Computed values

We ran HSE06 on double perovskite AlO6Sr2Ta in #225 and found that its calculated Eg (direct) is 5.23 eV.

In the lab, MgSe (zinc blende, F-43m) shows a band gap of 4.05 eV (300 K). When NiAs-type MgSe is calculated with HSE06, the calculated Eg (direct) is 3.46 eV.

We ran HSE06 on orthorhombic CaI3Rb in #62 and found that its calculated Eg (direct) is 4.53 eV.

We ran HSE06 on tetragonal Be9Br2Se2Te6 in #115 and found that its calculated Eg (direct) is 2.72 eV.

When rhombohedral AsS3Tl3 in #160 is calculated with HSE06, the calculated Eg (direct) is 1.50 eV.

We ran HSE06 on K2TiF6 in P63mc and found that its calculated Eg (direct) is 7.21 eV.

When cubic ClI3Li3Na in #221 is calculated with HSE06, the calculated Eg (direct) is 5.18 eV, the density ρ is 3.53 g/cm3 and the energy relative to competing phases is 118 meV atom⁻¹.

When tetragonal CuI4La in #88 is calculated with HSE06, the calculated Eg (direct) is 3.21 eV.

In experiments on LaO3Sc (Pnma), the band gap is 6.0 eV (onset of optical conductivity). When orthorhombic LaO3Sc in #74 is calculated with HSE06, the calculated Eg (direct) is 5.57 eV.

We ran HSE06 on orthorhombic Li4S4Ti in #23 and found that its calculated Eg (direct) is 3.57 eV.

When tetragonal Ba2FInO3 in #129 is calculated with r²SCAN, the calculated Eg (direct) is 3.51 eV.

When orthorhombic BiLiO2 in #72 is calculated with HSE06, the calculated Eg (direct) is 3.23 eV.

When orthorhombic BeS2Zn in #33 is calculated with HSE06, the calculated Eg (direct) is 4.73 eV.

We ran HSE06 on trigonal GeO6PbTe in #149 and found that its calculated Eg (direct) is 3.83 eV.

When monoclinic S4Sn3Sr in #8 is calculated with r²SCAN, the calculated Eg (direct) is 1.65 eV.

When orthorhombic AlReSi in #43 is calculated with r²SCAN, the calculated Eg (direct) is 0.83 eV.